Gd2MoO2 (I4/mmm); PBEsol; length of lattice vector a 3.887 Å; unit cell dimension c 12.58 Å; theoretical density 7.730 g/cm^3; mean nearest-neighbour distance 2.481 Å; min. O–1NN distance 2.250 Å; longest O bond length in the first coordination shell 2.250 Å
PtPdGe2 (Pmn21); r2SCAN; length of lattice vector a 3.654 Å; b lattice parameter 5.762 Å; unit cell dimension c 6.189 Å; theoretical density 11.39 g/cm^3; mean nearest-neighbour distance 2.486 Å; min. Pt–1NN distance 2.494 Å
SnGe₄Se₂Te₃ (R3m, rhombohedral); PBEsol; length of lattice vector a 4.119 Å; unit cell dimension c 51.41 Å; theoretical density 6.266 g/cm^3; mean nearest-neighbour distance 2.832 Å
C₂₆H₁₆O₂ (P2₁/c, monoclinic), (010) biaxial strain, ε = +2%; r2SCAN+D3(BJ); length of lattice vector a 17.99 Å; b lattice parameter 7.246 Å; unit cell dimension c 6.681 Å; theoretical density 1.389 g/cm^3; mean nearest-neighbour distance 1.164 Å; min. C–1NN distance 1.077 Å; vs measured: C26H16O2 (P21/c): a = 17.914, b = 7.661, c = 6.658 Å (single crystal, 296 K, single-crystal X-ray diffraction, on the paper's own axes)
alpha′-InAg₃, ε_[111] = +1.2%, uniaxial; r2SCAN; length of lattice vector a 4.196 Å; theoretical density 9.857 g/cm^3; mean nearest-neighbour distance 2.952 Å; min. Ag–1NN distance 2.952 Å; longest Ag bond length in the first coordination shell 2.982 Å; ⟨ε_⊥⟩ -0.306 %; vs measured: unstrained InAg3 (Pm-3m): a = 4.144 Å (diffraction)
carbon disulfide (Pa3̄, cubic); r2SCAN+D3(BJ); length of lattice vector a 6.805 Å; theoretical density 1.605 g/cm^3; mean nearest-neighbour distance 1.547 Å; minimum distance from C to any other atom 1.547 Å; vs measured: CS2 (Cmce): density = 1.554 g/cm³
C7H5Br2NO2 (P-1); r2SCAN+D3(BJ); length of lattice vector a 4.287 Å; b lattice parameter 8.677 Å; unit cell dimension c 11.72 Å; theoretical density 2.393 g/cm^3; mean nearest-neighbour distance 1.238 Å; min. H–1NN distance 0.978 Å; vs measured: a = 4.259, b = 8.674, c = 12.083 Å (single crystal, 293 K, single-crystal X-ray diffraction, on the paper's own axes)
Cu₂Ni₃Co₅ (Amm2, orthorhombic); PBEsol; length of lattice vector a 4.010 Å; b lattice parameter 2.460 Å; unit cell dimension c 21.45 Å; theoretical density 9.382 g/cm^3; mean nearest-neighbour distance 2.451 Å